Simulation summary

spinel MgV2O4
functional: PBEsol+DMFT
remark: not the ground state
largest lasting moment of a d shell in the paramagnet: 1.914 μB
largest instantaneous moment of a d shell: 2.134 μB

In3Al2GaP6 (C2/m)
functional: GGA-PBEsol
energy of formation: -0.1 eV/atom

KScSe2 (P-3m1)
functional: optB88-vdW
calculated smallest direct gap: 1.719 eV

orthorhombic copper germanate, +1% biaxial strain in the (001) plane, other dimensions held
functional: r²SCAN+rVV10
remark: not the ground state
net moment: 0.2 μB/atom

AgInSn (P42/mmc)
functional: PET-MAD-S 1.6 (machine-learned potential)
shear modulus (Hill average): 9.87 GPa
Young's modulus (Hill average): 28.03 GPa
elastic constant C11: 69.04 GPa
elastic constant C12: 55.16 GPa
elastic constant C13: 50.85 GPa
elastic constant C33: 74.02 GPa

half-Heusler TiPtGe (F-43m)
functional: SOGGA11
lowest optical phonon at the zone centre (negative if imaginary): 197.1 cm⁻¹

CoAuNi (I4mm)
functional: HSE
remark: doubtful: the cell isn't fully relaxed; without LO-TO splitting
top optical phonon: 223 cm-1

Ta3TiRh4 (I4/mmm)
functional: r²SCAN
calculated band gap: 0.0 eV

AgMn2GaTe4 (I-42m)
functional: MACE-MPA-0 (machine-learned potential)
remark: not the ground state
energy of formation: -0.2 eV/atom

Zr3TaC (Pm-3m), on the lattice of Ti3TaC
functional: LDA+SOC
lowest optical phonon at the zone centre (negative if imaginary): 171.7 cm⁻¹

FeSeS (Pmn21), +1.5% shear strain between [010] and [001]
functional: HSE
calculated smallest direct gap: 2.502 eV

hexagonal La2O3 (P-3m1), +2% uniaxial strain along [1-100]
functional: HSE06+BSE
remark: doubtful
binding energy of the lowest direct exciton: 0.492 eV
refractive index at 589 nm with excitons: 2.209
measured: unstrained La2O3 (P-3m1): refractive index = 2.03 (at 589 nm, only one index listed)

Ga2C (P63/mmc)
functional: HISS
volume: 13 Å³/atom

Al3InP2As2 (Pmm2)
functional: GGA-PBEsol
calculated smallest direct gap: 1.252 eV

beta-molybdenum digermanide
functional: MS2
volume: 15 Å³/atom
measured: MoGe2 (Pnma): volume = 15.65 Å³/atom (diffraction)

LiAl2BiO6 (R3)
functional: GGA-PBEsol
energy of formation: -2.1 eV/atom

TaZr2CN2 (Imm2)
functional: HSE
calculated band gap: 0.0 eV

Ag2VAsO6 (P-1)
functional: GGA-PBEsol
energy of formation: -1.3 eV/atom

MgMo2Pt3 (P4/mmm)
functional: r²SCAN
remark: doubtful: the average over energy may be far from the value at the Fermi level itself, and can even change the other way
density of states within about 0.2 eV of the Fermi level: 0.664 states/eV per atom

Rb2YScSe4 (P2/m), +2.4% uniaxial strain along [001]
functional: AM05
energy relative to the unstrained cell: 3.201 meV/atom
uniaxial stress, positive in tension: 1.454 GPa

BaMgB2O5 (C2), +1% biaxial strain in the (100) plane
functional: GGA-PBEsol
remark: without LO-TO splitting
top optical phonon: 1352 cm-1

Co4P4SeS3 (R3), +1.2% biaxial strain in the (10-10) plane
functional: MACE-MPA-0+D3(BJ) (machine-learned potential)
volume: 14 Å³/atom

Al2NP (Pmc21), at 12 GPa
functional: r²SCAN
lowest optical phonon at the zone centre (negative if imaginary): 131.6 cm⁻¹
mean lattice thermal conductivity at 300 K: 68.45 W/(m K)
mean lattice thermal conductivity at 300 K with a single isotope of each element: 68.47 W/(m K)

YPdAs (P63mc)
functional: GGA-PBEsol
remark: without LO-TO splitting
top optical phonon: 220 cm-1

antiperovskite Ti3InN
functional: LDA
remark: without LO-TO splitting
top optical phonon: 625 cm-1

WBiO4 (Pnc2)
functional: optB88-vdW
density of states within about 0.4 eV of the Fermi level: 0.279 states/eV per atom

NiPt3Co4 (C222)
functional: LDA
remark: doubtful: it includes the strain energy of another functional's geometry
energy of formation: 0.0 eV/atom

CaLaSbTe (R3m)
functional: GGA-PBEsol
energy of formation: -1.4 eV/atom

Na2Ga2SSe3 (C2)
functional: HSE
volume: 26 Å³/atom

Mg2LaYPd2Si4 (C222)
functional: PET-OMAD-S (machine-learned potential)
bulk modulus: 99 GPa

BeZn3Te4 (P-43m), -0.75% biaxial strain in the (111) plane
functional: r²SCAN
lowest optical phonon at the zone centre (negative if imaginary): 59.23 cm⁻¹
mean electronic relative permittivity: 7.587
long-wavelength refractive index (mean over directions): 2.754
birefringence (extraordinary less ordinary index): 0.015

dihafnium nitride (P-3m1)
functional: TM
volume: 15 Å³/atom